First-principles data

tetragonal strontium copper antimonide SrCu$_2$Sb$_2$ (space group P4/nmm, no. 129), (100) surface, 4.6 Å film | DFT (r2SCAN) (remark: doubtful: it includes the strain energy of another functional's geometry) | specific surface energy: 0.60 J/m2
tetragonal niobium boride Nb$_3$B$_2$ (space group P4/mbm, no. 127), phosphorus substituting for boron, 1 in 12 | DFT (r2SCAN) | lattice parameter a: 6.238 Å | lattice constant c: 3.313 Å | ⟨d$_{NN}$⟩ at the dopant site: 2.052 Å | change in average atomic volume: 1.685 %
tetragonal scandium gallium nitride Sc$_3$GaN$_4$ (space group I4/mmm, no. 139), (100) surface, 4.5 Å film | hybrid DFT (HSE06) | E$_{vac}$ − E$_{VBM}$: 4.33 eV
tetragonal intermetallic BaSrCa$_8$ (space group P4/m, no. 83) | DFT (PBEsol) | ΔE$_f$: 0.02 eV/atom
tetragonal Zn$_5$S$_4$Te (space group I$\bar{4}$m2, no. 119) | DFT (PBE) | lattice parameter a: 3.965 Å | lattice constant c: 27.78 Å | theoretical density: 4.433 g/cm3 | mean distance to the closest neighbouring atom: 2.400 Å | min. internuclear distance: 2.376 Å
PdTa2S4TeSe (space group Cm) | PBE+D3(BJ) | calculated band gap E$_g$: 0.00 eV
trigonal Ge$_3$C (space group P3m1, no. 156), neutral hydrogen interstitial defect, 36-atom cell, C-rich | DFT (PBEsol) (remark: doubtful: it includes the strain energy of another functional's geometry) | defect formation enthalpy ΔH$_f$: -0.32 eV
tetragonal Zr$_2$CN (space group P4/mmm, no. 123) | DFT (PBE) | cell volume per atom: 12.6 Å³ per atom
rhombohedral lanthanum yttrium nitride LaY$_4$N$_5$ (space group R$\bar{3}$m, no. 166), (11$\bar{2}$0) surface, 7.0 Å film | HSE06+D3(BJ)-ATM | E$_{vac}$ − E$_{VBM}$: 3.11 eV
orthorhombic silver selenide | CHGNet 0.3.0+D3(BJ) (machine-learned potential) (remark: doubtful: it relaxed to a cell whose proportions differ from the given one's by over 8%) | cell volume per atom: 19.4 Å³ per atom [measured: volume 19.80 Å³/atom (diffraction)]
BaSrTi2O6 (space group Cm) | MACE-MPA-0 (machine-learned potential) | ΔE$_f$: -3.26 eV/atom
orthorhombic HZO (space group Pmmn, no. 59), (010) surface, 5.4 Å film | DFT (PBE) | specific surface energy: 1.64 J/m2